Computed values

When cubic Cu3Mn5O12 [Im-3] is calculated with r2SCAN+U, the density is 5.91 g/cm³ and the energy above competing phases is 47 meV/atom.
We ran r2SCAN+rVV10 on orthorhombic Br4CsIn [Ama2] and found that its energy of formation is -1.39 eV/atom.
We ran r2SCAN+rVV10 on monoclinic Be2BrI3 [P21] and found that its net moment is 0.00 μB/atom.
We ran r2SCAN+U on NiCO3 [P6322] and found that its volume is 9.3 Å³/atom. Experimentally, NiCO3 (R-3c) has a volume of 9.05 Å³/atom (diffraction).
When Na3MnCr3O8 [R-3m] is calculated with r2SCAN+U, the volume is 10.7 Å³/atom.
When UFe2C2 [P-3m1] is calculated with r2SCAN meta-GGA, the largest atomic moment is 2.21 μB, the magnetisation is 0.00 T and the size of the spin polarisation at Fermi level is 0.0 %.
We ran r2SCAN+rVV10 on tetragonal KB3O5 (potassium triborate) [P-421m] and found that its net moment is 0.00 μB/atom.
When orthorhombic B2CNNa [Pmc21] is calculated with r2SCAN meta-GGA, the density is 2.22 g/cm³, the energy above competing phases is -9 meV/atom and the cohesive energy is 5.84 eV/atom.
We ran r2SCAN+D4 on PCl4 [P21] and found that its energy of formation is -0.80 eV/atom.
We ran r2SCAN meta-GGA on hexagonal YbB2 (ytterbium diboride) [P6/mmm] and found that its calculated band gap is 0.00 eV.
When monoclinic F6Fe2Na [C2] is calculated with r2SCAN+U, the largest atomic moment is 4.07 μB, the magnetisation is 0.11 T and the lead of parallel spins over the best other order is -53 meV per magnetic atom.
We ran r2SCAN meta-GGA on tetragonal RbCdBr3 (rubidium cadmium bromide) [I4/mcm] and found that its net moment is 0.00 μB/atom.